Calculated properties

According to r2SCAN+SOC, Ag substituting for Pt in Pt2B (P63/mmc) (1 in 16) has a density of electronic states g(E) within roughly 0.4 eV on either side of the Fermi level of 0.437 states/eV per atom.
At the HSE06 hybrid DFT level, a neutral Ga vacancy (site 1 of 3) in In$_2$Ga$_3$Al$_2$Sb$_7$ (Imm2, no. 44) (28-atom simulation cell) (remark: doubtful) shows a calculated widest gap in the density of states around E$_F$ of 0.490 eV.
According to PET-OMat-S (machine-learned potential), a neutral Bi-on-As antisite defect (5-fold site) in Ba$_2$Ag$_4$BiAs$_3$ (P-4m2, no. 115) (30-atom supercell, elemental reference states) has a formation energy E$_f$ of 0.50 eV.
At the r2SCAN meta-GGA level, a neutral Cu-on-Se antisite defect (4-fold site) in CsCuZrSe$_3$ (Cmcm, no. 63) (36-atom supercell, elemental reference states) shows a formation energy E$_f$ of 3.96 eV.
According to r2SCAN meta-GGA, La6In2CO (Fm-3m) has a unit-cell edge length a of 10.34 Å.
At the HSE06+D3(BJ) level, Nb3PtS8 (P-3m1) shows an incompressibility of 53 GPa.
According to DFT (PBEsol), O replacing P in LaNiP (P6$_3$/mmc, no. 194) (site fraction 1/12) has a density of electronic states g(E) within roughly 0.4 eV on either side of the Fermi level of 0.536 states/eV per atom.
According to DFT (PBEsol), a neutral Pd vacancy (site 2 of 3) in ordered LaPd$_2$As$_{1.5}$P$_{0.5}$ (P-4m2, no. 115) (40-atom supercell, elemental reference states) has a formation energy E$_f$ of 1.25 eV.
According to r2SCAN meta-GGA, Ba$_2$PI(11-20) surface (R-3m, no. 166) (slab thickness = 4.7 Å) has an electron affinity (EA) of 1.35 eV.
According to DFT (PBEsol), PdSn$_4$(100) surface (P4/nbm, no. 125) (slab thickness = 12.9 Å) has a calculated E$_{gap}$ of 0.00 eV.
At the r2SCAN meta-GGA level, Ga$_2$Al$_2$NP$_3$ (R3m, no. 160) shows an average volume per atom of 17.7 Å^3/atom.
At the DFT (PBEsol) level, InAuSb$_2$(11-20) surface (P3m1, no. 156) (slab thickness = 4.3 Å) shows a calculated E$_{gap}$ of 0.00 eV.
At the LDA+U level, a film with its surfaces parallel to the (111) planes of Cs$_2$MnBr$_6$ (roughly 12 angstroms thick, using the ordered phase's crystallographic axes, outermost cesium atoms replaced by thallium) shows a max. atomic spin moment m$_s$ of 3.462 μB.
At the r2SCAN meta-GGA level, Ge substituting for Si (6-fold site) in TiCoSi4 (R-3m) (1 in 16) shows a density of electronic states g(E) within roughly 0.4 eV on either side of the Fermi level of 0.312 states/eV per atom.
According to N12-SX, a film with its surfaces parallel to the (110) planes of Na$_2$LiCoH$_6$ (approximately 7 Å thick, with Cl on the outermost H sites) (remark: doubtful: this k-mesh is coarse for a metal) has a WF of 3.76 eV.
Experiment gives RuAl (Pm-3m) a volume of 13.39 Å³/atom (diffraction). According to PET-OMat-S (machine-learned potential), CsCl-type RuAl has an average volume per atom of 13.6 Å^3/atom.
According to DFT (PBEsol), a film with its surfaces parallel to the (001) planes of MoPt$_2$ (approximately 12 Å thick, with Pd on the outermost Pt sites) has an avg. NN distance r$_{NN}$ of 2.696 Å, a thickness between the outermost atoms of 10.89 Å and a nearest-neighbor distance between a substituted site and the rest of the film of 2.671 Å.
According to MS-B86bl, BaSr$_4$Ca$_4$ (I4/mmm, no. 139) has a density of electronic states g(E) within roughly 0.4 eV on either side of the Fermi level of 1.176 states/eV per atom.
At the r2SCAN meta-GGA level, CaGeSeO$_6$(11-20) surface (P312, no. 149) (slab thickness = 7.3 Å) shows an electron affinity (EA) of 4.78 eV.
According to DFT (PBEsol), a neutral Sb vacancy (site 1 of 7) in ordered In$_{0.25}$Ga$_{0.75}$As$_{0.125}$Sb$_{0.875}$ (Cm, no. 8) (48-atom supercell, elemental reference states) (remark: doubtful) has a formation energy E$_f$ of 2.64 eV.
At the vdW-DF-C09 level, tetragonal CaWO$_4$(101) surface (slab thickness = 14.2 Å) shows a calculated lowest direct band-gap energy E$_{dir}$ of 4.295 eV.
At the r2SCAN meta-GGA level, LaMnIn$_5$ (P4/mmm, no. 123) shows a unit-cell edge length a of 4.789 Å and a unit cell dimension c of 7.710 Å.
According to r2SCAN meta-GGA, Bi replacing Te in SnMoSe$_3$Te (P3m1, no. 156) (site fraction 1/4) has a density of electronic states g(E) within roughly 0.4 eV on either side of the Fermi level of 0.269 states/eV per atom.
According to r2SCAN meta-GGA, Ti replacing vanadium in HfVF$_6$ (Fm-3m, no. 225) (site fraction 1/4) has a unit-cell edge length a of 8.141 Å, a mean dopant-site bond length (CN = 6) of 2.071 Å and a volume change per atom of 0.619 %.
According to r2SCAN+D3(BJ), Sc replacing Cu in CuSiO$_3$ (Pmma, no. 51) (doped with 12.5% scandium) (remark: not the ground state) has a unit-cell edge length a of 8.748 Å, a b-axis length of 2.843 Å, a unit cell dimension c of 4.597 Å, a mean dopant-site bond length (CN = 4) of 1.997 Å and a volume change per atom of 1.249 %.
At the HSE06 hybrid DFT level, WMoIr3Co3 (P-6m2) shows a density of electronic states g(E) within roughly 0.4 eV on either side of the Fermi level of 0.353 states/eV per atom, a spin polarization near E$_F$ of -11.26 % and a max. atomic spin moment m$_s$ of 1.841 μB.
At the DFT (PBEsol) level, Ti$_2$Cu$_3$Al(010) surface (Cmmm, no. 65) (slab thickness = 6.3 Å) shows a density of electronic states g(E) within roughly 0.2 eV on either side of the Fermi level of 1.036 states/eV per atom, a spin polarization near E$_F$ of 5.01 % and a max. atomic spin moment m$_s$ of 0.309 μB.
According to DFT (PBEsol), PbSnS$_2$(010) surface (C2/m, no. 12) (slab thickness = 12.3 Å) (remark: doubtful: the cells may differ in a second way, such as a distortion that only some of them made, so their differences needn't come from the stated change) has an electron affinity (EA) of 3.65 eV.
According to r2SCAN meta-GGA, the (010) surface of YAgSi (Pnma) (8.3 Å film) has a density of electronic states g(E) within roughly 0.2 eV on either side of the Fermi level of 0.259 states/eV per atom.
At the WC level, a film with its surfaces parallel to the (11-20) planes of LiCrSe$_2$ (~7 Å thick ({110} of the parent cubic lattice), outermost Li replaced by K) shows a total magnetic moment per atom of 0.75 μB/atom.
According to mBEEF, Co3NiB4 (Cm) (remark: doubtful: it includes the strain energy of another functional's geometry) has an enthalpy of mixing ΔH$_{mix}$ from the Cmcm end members NiB and CoB of -1.338 meV/atom.
According to DFT (PBEsol), CuLi$_4$ (I4/m, no. 87) has an average volume per atom of 15.5 Å^3/atom.